{"compound": "Ag2MgSiS4", "space_group": "Pc", "method": "r2SCANh", "optical dielectric constant": 4.92, "frequency of the softest optical mode at the Brillouin-zone center [1/cm]": 34, "maximum zone-center phonon frequency with LO-TO splitting [1/cm]": 550}
{"compound": "Na3SiTe3", "space_group": "P21/c", "method": "r²SCAN", "V/N [Å³/atom]": 31, "observed": "volume = 30.87 Å³/atom (diffraction)"}